We ran DFT-PBEsol on NaCl-type lanthanum arsenide and found that its unit-cell parameter a is 6.110 angstrom, its volumetric mass density is 6.227 g/cm3, its average nearest-neighbour interatomic distance is 3.055 angstrom and its mean interatomic distance between arsenic and its 6 nearest neighbouring atoms is 3.055 angstrom. In experiments on it, a = 6.151 Å (NaCl type).
We ran DFT-PBEsol on wurtzite aluminum nitride (P6₃mc) (ε_biax = +2.4% in the (0001) plane) and found that its unit-cell parameter a is 3.196 angstrom, its cell length c is 4.916 angstrom, its volumetric mass density is 3.131 g/cm3, its average nearest-neighbour interatomic distance is 1.915 angstrom, its shortest Al nearest-neighbour distance is 1.915 angstrom and its longest Al bond length in the first coordination shell is 1.923 angstrom. Experimentally, unstrained AlN (hexagonal, P63mc) has a density of 3.28 g/cm³. Experimentally, unstrained AlN (wurtzite, P63mc) has a = 3.112 Å (300 K).
When coloradoite (mercury telluride) is calculated with DFT-PBEsol, the unit-cell parameter a is 6.516 angstrom, the volumetric mass density is 7.879 g/cm3, the average nearest-neighbour interatomic distance is 2.822 angstrom and the mean interatomic distance between mercury and its 4 nearest neighbouring atoms is 2.822 angstrom. Measurements on it find a = 6.43 Å (zincblende, 298 K) and a density of 8.2 g/cm³ (zincblende).
When C₂GeSi (R3m) (ε_biax = +1% in the (0001) plane) is calculated with DFT-PBEsol, the unit-cell parameter a is 3.179 angstrom, the cell length c is 16.12 angstrom, the volumetric mass density is 4.405 g/cm3, the average nearest-neighbour interatomic distance is 1.772 angstrom, the shortest Si nearest-neighbour distance is 1.944 angstrom and the longest Si bond length in the first coordination shell is 1.944 angstrom.
When CaMg2Bi2 (P-3m1) is calculated with DFT-PBEsol, the unit-cell parameter a is 4.733 angstrom, the cell length c is 7.600 angstrom, the volumetric mass density is 5.707 g/cm3 and the average nearest-neighbour interatomic distance is 2.987 angstrom. When it is measured, a = 4.73, c = 7.68 Å (diffraction) and the density is 5.8 g/cm³ (Al2CaSi2 type, direct density measurement).
When AlB2-type molybdenum diboride (at a pressure of 10 GPa) is calculated with DFT-PBEsol, the unit-cell parameter a is 2.995 angstrom, the cell length c is 3.240 angstrom, the volumetric mass density is 7.757 g/cm3, the average nearest-neighbour interatomic distance is 1.943 angstrom, the shortest Mo nearest-neighbour distance is 2.369 angstrom and the longest Mo bond length in the first coordination shell is 2.369 angstrom. Experiment gives MoB2 (P6/mmm) at ambient pressure a = 3.005, c = 3.173 Å (diffraction). Experiment gives MoB2 (hexagonal, P6/mmm) at ambient pressure a density of 7.8 g/cm³.
We ran DFT-PBEsol on AsKZn (P6₃/mmc) (uniaxial strain ∥ [0001]: +1%) and found that its unit-cell parameter a is 4.194 angstrom, its cell length c is 10.27 angstrom, its volumetric mass density is 3.810 g/cm3, its average nearest-neighbour interatomic distance is 2.790 angstrom, its shortest As nearest-neighbour distance is 2.421 angstrom and its longest As bond length in the first coordination shell is 2.421 angstrom. Experiment gives unstrained AsKZn (P63/mmc) a = 4.23, c = 10.234 Å (diffraction).
When rock-salt rubidium iodide is calculated with DFT-PBEsol, the unit-cell parameter a is 7.293 angstrom, the volumetric mass density is 3.637 g/cm3 and the average nearest-neighbour interatomic distance is 3.646 angstrom. Experimentally, it has a = 7.33 Å (rock salt, 298 K) and a density of 3.564 g/cm³ (NaCl structure, 298 K, X-ray density, X-ray diffraction).